Simulation summary

With r2SCAN meta-GGA, we obtain for Co$_{2}$InSe$_{3}$ in I-4m2 a largest atomic moment of 2.06 μB, a magnetisation of 0.00 T, a size of the spin polarisation at Fermi level of 0.0 % and a lead of parallel spins over the best other order of -63 meV per magnetic atom. With r2SCAN meta-GGA, we obtain for PdF$_{3}$ (palladium trifluoride) in R-3c a spin polarisation of a current along its best direction of 0.0 %, a largest altermagnetic splitting of 0.00 eV, a mean altermagnetic splitting of 0.000 eV and a lead of the best altermagnetic order over the best other of -104.3 meV per magnetic atom. With DFT (PBE), we obtain for Ca2NbN3 in C2/m a density of 4.57 g/cm³ and a cohesive energy of 5.57 eV/atom. With r2SCAN+rVV10, we obtain for CsBr$_{2}$F in Pmmm a density of 3.64 g/cm³, an energy above competing phases of 52 meV/atom and a cohesive energy of 2.62 eV/atom. Calculations on LaYOs$_{4}$B$_{4}$ in F222 with r2SCAN meta-GGA yield a bulk modulus of 204 GPa. With r2SCAN+rVV10, we obtain for RbCuWS$_{4}$ in I-4 a shear modulus of 13.7 GPa and a Young's modulus of 34.5 GPa. Calculations on eta-uranium trioxide with r2SCAN meta-GGA yield a volume of 13 Å³/atom. As measured, UO3 (Pm-3m) has a volume of 18.06 Å³/atom (diffraction). Calculations on Mn(NH$_{3}$)S in P-1 with r2SCAN+rVV10 yield a volume of 12 Å³/atom. With r2SCAN meta-GGA, we obtain for CeCoCu in Cmcm a largest atomic moment of 0.58 μB, a magnetisation of 0.02 T and a size of the spin polarisation at Fermi level of 23 %. With r2SCAN+rVV10, we obtain for Sc$_{2}$Se$_{3}$ (scandium(III) selenide) in C2/m a density of 4.57 g/cm³, an energy above competing phases of -97 meV/atom and a cohesive energy of 5.28 eV/atom. Experimentally, Sc2Se3 (Fddd) has a cohesive energy of 4.91 eV per atom (heats of formation). Experimentally, Sc2Se3 (Sc2S3 type, orthorhombic, Fddd) has a density of 4.55 g/cm³ (298 K). Calculations on α-lithium aluminate with r2SCAN meta-GGA yield a volume of 8 Å³/atom. When LiAlO2 (P41212) is measured, the volume is 10.52 Å³/atom (diffraction). Calculations on BaGa$_{2}$Se$_{4}$ in Cccm with HSEsol yield a volume of 28 Å³/atom. With r2SCAN meta-GGA, we obtain for EuPd$_{2}$Sb$_{2}$ in P4/nmm a formation energy of -0.8 eV/atom. Calculations on KTiCl2F2 in Cmmm with r2SCAN+U yield a calculated least direct gap of 1.70 eV. With r2SCAN meta-GGA, we obtain for K$_{2}$NiSb$_{2}$ in Cmcm a density of 3.77 g/cm³, an energy above competing phases of 136 meV/atom, a cohesive energy of 2.62 eV/atom and a states at Fermi level of 0.55 per eV per atom. With r2SCAN+rVV10, we obtain for K$_{4}$Nb$_{4}$V$_{2}$O$_{17}$ in P-3m1 a volume of 14 Å³/atom.